| Crystal | Space group | Case | Theory | Remark | Result | experiment |
|---|---|---|---|---|---|---|
| Ge4SSeTe2 | Pm, No. 6 | under biaxial strain of -0.8% in the (001) plane | GW (G0W0@PBE) | - | theoretical bandgap 0.54 eV | - |
| 4H-SiC | - | - | WC | - | V/N 10.5 Å³/atom | SiC (R3m): volume = 10.35 Å³/atom (diffraction) |
| SnSiO4 | I41md, No. 109 | - | GGA-PBEsol | - | V/N 10.0 Å³/atom | - |
| Ni4MnGe3 | I4/mmm | on the lattice of Ni4MnCu3 | GGA-PBE | - | average distance from each atom to its closest neighbor 2.519 Å; mean Ge-site bond distance (CN = 12) 2.533 Å | - |
| HfZrTi2Si2Ge2 | Pm, No. 6 | under biaxial strain of -3% in the (100) plane | r²SCAN | - | maximum distance from Ti to its first-shell neighbors 2.917 Å; out-of-plane strain normal to (100) 2.879 % | - |
| MgHgSe2 | R-3m | - | LDA (VWN) | - | mean Fermi velocity ⟨vF⟩ 3.577 10⁵ m/s | - |
| rhombohedral GeSe | R3m | - | PET-OMat-S (machine-learned potential) | without LO-TO splitting | highest optical phonon frequency at Γ 168 1/cm | GeSe (gamma, hexagonal layered, P63mc): highest zone-centre phonon = 269 cm⁻¹ (Raman spectroscopy) |
| NbAl2 | I4/mmm, No. 139 | at 6 gigapascals | GGA-PBEsol | without LO-TO splitting | highest optical phonon frequency at Γ 352 1/cm | - |
| HfWSbP | Imm2, No. 44 | under biaxial strain of +1.2% in the (001) plane | GGA-PBE | doubtful | mean Fermi velocity ⟨vF⟩ 3.867 10⁵ m/s | - |
| HfSnSe4 | P-3m1 | - | LDA (VWN) | - | theoretical bandgap 0.16 eV | - |
| SnSrZr2O6 | Cmmm, No. 65 | - | GGA-PBEsol | - | theoretical bandgap 2.27 eV | - |
| TaSiGe | F222, No. 22 | - | GGA-PBEsol | - | near-Fermi-level density of states (DOS, window half-width ≈ 0.2 eV) 0.356 states/eV per atom | - |